First-principles data

| compound | space group | system | theory | remark | result | experimental value |
|---|---|---|---|---|---|---|
| Ga5NP3As | Imm2 | (100) surface, 5.6 Å film | r2SCAN0 | - | E_vac − E_CBM 4.48 eV | - |
| α-trimanganese tetraoxide | - | - | HSE06 | - | max. atomic spin moment m_s 4.418 μB | ordered moment = 4.2 μB (give or take 0.1, for Mn²⁺ on the tetrahedral site, the largest, at 10 K, by neutron diffraction, on a powder of the natural mineral) |
| tantala (Ta₂O₅) | No. 55 | Cl-for-O substitution (Cl(O)) (site 1 of 3), 1 in every 20 substituted | PBEsol | - | a 5.846 Å; b-axis lattice constant 12.00 Å; lattice parameter c 3.668 Å; mean dopant-site bond length (CN = 2) 2.516 Å; per-atom volume change ΔV/V_0 5.615 % | - |
| Ti2CN | R-3m | - | PET-MAD-S 1.6 (machine-learned potential) | - | volume 9.9 Å³ per atom | - |
| AlIn₂As₃ | No. 119 | Ga-for-Al substitution (Ga(Al)), 1 in every 5 substituted | PBE+D3 | doubtful: it includes the strain energy of another functional's geometry | substitutional energy 0.29 eV | - |
| AlInAsSb | No. 160 | - | LDA | - | density of states within about 0.2 eV of the Fermi energy 0.450 states/eV per atom; Fermi velocity averaged over the Fermi surface 8.049 10⁵ m/s | - |
| tantalum(IV) sulfide (TaS₂) | No. 166 | ultrathin sheet, 1 monolayer | PBE+D3(BJ) | - | ΔH_f -1.04 eV per atom | - |
| HfSn3Se8 | R-3m | N substituting for Se (next to 3 Sn), 1 in 16 | PBEsol | doubtful | density of states within about 0.4 eV of the Fermi energy 0.281 states/eV per atom | - |
| Hf3SnSe2S6 | C2/m | sheet, 2 layers | PBE+D3(BJ) | - | cleaving energy 0.39 J m-2 | - |
| Ga₅N₂PAs₂ | No. 8 | - | PBE | - | mean separation ⟨d⟩ between arsenic and its 4 closest neighbors 2.434 Å | - |
| SnHfSeS₃ | - | ultrathin sheet | PBEsol | - | work function Φ 6.20 eV | - |
| Ge3C | P-4m2 | - | PET-OMat-S (machine-learned potential) | - | mixing enthalpy (reference states: C and Ge, both in space group Fd-3m) 507.8 meV atom⁻¹ | - |
| Nb₂ZrCaO₈ | No. 5 | neutral vacancy on the Nb sublattice (V(Nb)) (site 1 of 2), 24-atom simulation cell | vdW-DF | - | total magnetization of the cell 5 μB; max. atomic spin moment m_s 0.998 μB | - |
| SiCO₄ | No. 20 | - | PBEsol | - | lowest zone-center optical phonon frequency (negative if imaginary) 109.4 1/cm | - |
| GaCd₂Na | No. 216 | - | MACE-MPA-0 (machine-learned potential) | - | bulk modulus 29 GPa | - |
| (010) NiPtSi₂ surface | No. 31 | t_film = 10.7 Å | PBEsol | - | surface energy per unit area 2.03 J m-2 | - |
| (11-20) Ge₅SiC₂ surface | No. 156 | t_film = 7.2 Å | PBEsol | - | ionization energy 4.69 eV | - |
| CsSbWO₆ | No. 74 | - | PBEsol | - | calculated band gap E_g 2.79 eV | - |
| (11-20) PdPtRb₄C₄ surface | No. 164 | t_film = 5.3 Å | PBE0@PBE | - | E_vac − E_CBM 0.43 eV | - |
| (001) face-centered cubic titanium surface | - | t_film = 4.1 Å | PBE | - | work function Φ 4.03 eV | Ti (P63/mmc): work function = 4.3 eV (typical literature value) |
| (100) Pd₂LaGe₂ surface | No. 139 | t_film = 4.4 Å | PBE | - | density of states within about 0.2 eV of the Fermi energy 0.844 states/eV per atom | - |
| HfZrBr8 | P2 | neutral Br interstitial, 30-atom cell | PBE+D3(BJ) | - | maximum host-atom displacement Δr_max 0.809 Å | - |
| CdZn₃Se₄ | No. 215 | - | Stillinger-Weber (force field) | - | volume 23.9 Å³ per atom | - |
| RuNiGe2 | P4/mmm | - | PBEsol | without LO-TO splitting | highest-frequency Γ mode without LO–TO splitting 258 1/cm | - |